Calculated properties

[r2SCAN meta-GGA] Mo7WCr [Fmm2]: density of states within about 0.4 eV of the Fermi level = 0.606 states/eV per atom, energy of mixing from Mo8Cr and W8Cr in the I4/mmm structure = -0.580 meV/atom
[MACE-MPA-0 (machine-learned potential)] Hf2V3Pt [R-3m], Pd substituting for Pt, 1 in 4: substitution energy = 1.26 eV
[DFT (PBEsol)] monazite-type VLaO4, P at the vanadium position (P_V), 25% P-doped: theoretical widest gap near the Fermi level = 3.420 eV, theoretical gap between filled and empty levels = 3.420 eV; vs observed: undoped VLaO4 (monoclinic monazite, P21/c): band gap 3.4 eV (powder, 300 K, diffuse reflectance)
[r2SCAN meta-GGA] SrLiP (11-20) surface [P-6m2, no. 187], film 4.2 angstroms in thickness: work function = 1.78 eV
[HSE06 hybrid DFT] Ga3FeMg2 [P63/mmc, no. 194]: density of states within about 0.4 eV of the Fermi level = 0.243 states/eV per atom, spin polarisation near the Fermi level = -11.08 %, largest spin moment on one atom = 2.676 μB
[r2SCAN+rVV10] Y2CS [P63/mmc], (11-20) surface, 5.5 Å film: ionization energy = 3.37 eV
[mBEEF] Al2In2BAs5 [R3m, no. 160], Hf at the In position (Hf_In) (site 2 of 2), sublattice concentration 1/8 (remark: doubtful: the moment doesn't fit the electron count, so bands are partly filled on this k-mesh): net spin moment of the cell = 0.779 μB, largest spin moment on one atom = 0.390 μB
[HSE06 hybrid DFT] Au2Cu4MgZn [C222]: theoretical band gap = 0.00 eV